First-principles data

Crystal	Symmetry	System	Functional	Remark	Result	experiment
InZn2AgO4	I-42m	-	HISS	-	mean atomic volume 13.6 Å³/atom	-
SrTa2S6	P-31m	-	r²SCAN	-	mean atomic volume 24.9 Å³/atom	-
Ga2Mn2Y	I4/mmm	-	GGA-PBEsol	not the ground state	E_f -0.27 eV atom⁻¹	-
alpha-molybdenum(IV) telluride	-	+2% biaxial strain in the (0001) plane	HSE	-	calculated direct band gap 1.231 eV	unstrained MoTe2 (P63/mmc): smallest direct gap = 1.06 eV (spectroscopic ellipsometry)
ZnCdMg2Se3S	Cm	-	GGA-PBEsol	-	E_f -0.95 eV atom⁻¹	-
Fe4W	I4/mmm	-	PET-OMat-S (machine-learned potential)	-	E_f 0.03 eV atom⁻¹	-
CdLiCsTe2	I-4m2	-	DFT-LDA	-	mean atomic volume 30.4 Å³/atom	-
zinc-blende magnesium telluride	-	-1% biaxial strain in the (111) plane	DFT-LDA	-	calculated band gap 2.20 eV	unstrained MgTe (F-43m): band gap = 3.6 eV